InGaSSe [No. 160] by r2SCAN+rVV10 → directional harmonic mean hole mass ⟨1/m_h*⟩⁻¹ 0.304 m_0
alpha-cristobalite SiO2 [P41212], (101) surface, 8.0 Å film by DFT-LDA → electron affinity 3.54 eV [experimental value: SiO2 (amorphous): electron affinity = 0.9 eV (300 K, approximate)]
Sn2GeSiO8 [No. 5], neutral silicon-on-tin antisite defect, 24-atom supercell by HSE06@PBE → calculated maximum gap around the Fermi energy 4.744 eV, calculated E_gap (HOMO-LUMO) 4.744 eV
Sn2SSe [R-3m], (11-20) surface, 4.2 Å film by r²SCAN → electron affinity 3.54 eV
In2GaAlSb3As [No. 25] by GGA-PBEsol → cell volume per atom 30.1 Å³ per atom
MgSn3O4 [I4mm], sheet, 1 layer by rev-vdW-DF2 (remark: doubtful) → E_vac − E_VBM 5.45 eV
Ba2HfZrO6 [P4/mmm], Sr substituting for Ba, 1 in 6 by HSE06@PBE → calculated maximum gap around the Fermi energy 5.181 eV, calculated E_gap (HOMO-LUMO) 5.181 eV
Ti3Cr2N5 [No. 12] by GGA-PBE → spin polarisation of the electronic states near the Fermi level -4.62 %, maximum local spin moment 2.667 μB
ordered Ta0.5Nb0.5C (11-20) surface [No. 166], t_film = 6.3 Å by r2SCAN+SOC (remark: doubtful: it includes the strain energy of another functional's geometry) → specific surface energy 3.36 J/m^2
ferroelectric LiTaO3, magnesium dopant on a lithium site, on 1 of 8 sublattice sites by GGA-PBEsol → energy of substitution 0.27 eV
ordered AlP0.5As0.5 [No. 160], cadmium dopant on an aluminum site (next to 4 As), on 1 of 16 sublattice sites by revPBE+D3(BJ) (remark: doubtful: it includes the strain energy of another functional's geometry) → energy of substitution 1.75 eV
InAlPSb [No. 160] by HSE → calculated maximum gap around the Fermi energy 0.968 eV, calculated E_gap (HOMO-LUMO) 0.968 eV
t-HfO2 (100) surface, t_film = 3.5 Å by DFT-LDA → E_vac − E_VBM 6.34 eV
MgZr3 (111) surface [No. 221], t_film = 10.2 Å by GGA-PBE (remark: doubtful: it includes the strain energy of another functional's geometry) → specific surface energy 1.48 J/m^2
ordered Ge0.5Sn0.5O2 [No. 14] by r2SCAN+D3(BJ)-ATM (remark: doubtful: it includes the strain energy of another functional's geometry) → formation enthalpy -1.84 eV per atom
orthorhombic BaSi2 [No. 62], neutral barium-site vacancy (9-fold site), 24-atom supercell by GGA-PBE → average outward relaxation of the first-neighbor shell around the defect 0.025 Å, maximum atomic displacement in the host lattice 0.210 Å
H2NiO2 [No. 164], freestanding sheet, 3L by r²SCAN → directional harmonic mean hole mass ⟨1/m_h*⟩⁻¹ 1.120 m_0, maximum local spin moment 1.686 μB
alpha-ZrSi [Pnma] by DFT-LDA → N(E) within ~0.2 eV of E_F 0.261 states/eV per atom
wurtzite MgTe (11-20) surface [No. 186], t_film = 6.8 Å by DFT-LDA → electron affinity 3.18 eV
Pt2Si3 (11-20) surface [No. 194], t_film = 5.9 Å by GGA-PBE → mean distance to the closest neighbouring atom 2.400 Å, z_max − z_min of the slab's atomic positions 3.968 Å, min. internuclear distance 2.345 Å
WSSe [R3m], sheet, 2 layers by vdW-DF-cx (remark: doubtful) → E_vac − E_VBM 4.42 eV
Al2SeS [R3m], sheet, 2 layers by PBE+rVV10L (remark: doubtful) → E_vac − E_VBM 5.77 eV
M'-YTaO4 (010) surface [No. 13], t_film = 11.1 Å by PET-OMAD-S (machine-learned potential) → specific surface energy 0.74 J/m^2
VMoN2 [P-3m1], (10-10) surface, 4.8 Å film by GGA-PBEsol → E_vac − E_F 4.66 eV
ε-GaTe, freestanding sheet, 3L by vdW-DF2 → calculated smallest direct gap 0.923 eV [experimental value: GaTe (P63/mmc): smallest direct gap = 1.45 eV (film, optical transmission)]
SnGe2Si3N8 [No. 5], neutral germanium-site vacancy, 28-atom supercell by r²SCAN → average outward relaxation of the first-neighbor shell around the defect 0.135 Å, maximum atomic displacement in the host lattice 0.353 Å
MoTe2, freestanding sheet by GGA-PBE → E_vac − E_VBM 4.88 eV
Hf2ZrTaSe8 [No. 12], freestanding sheet, 2L by PBE+D3(BJ) → cleaving energy 0.50 J/m^2
Ru2CoNi [No. 47], iron dopant on a ruthenium site, dopant: Fe, 6.25% by GGA-PBEsol → a-axis lattice constant 2.561 Å, cell parameter along the b axis 3.604 Å, c 5.114 Å, average distance from the dopant site to its 12 nearest neighbors 2.543 Å, relative change in mean atomic volume -0.611 %
HfTaN2 [No. 187] by GGA-PBEsol → N(E) within ~0.4 eV of E_F 0.332 states/eV per atom
In2AlAsSb2 (010) surface [No. 44], t_film = 6.6 Å by DFT-LDA → electron affinity 4.87 eV
GeSb2Se2Te2 (11-20) surface [No. 166], t_film = 8.5 Å by GGA-PBEsol → mean distance to the closest neighbouring atom 2.649 Å, z_max − z_min of the slab's atomic positions 6.820 Å, min. internuclear distance 2.519 Å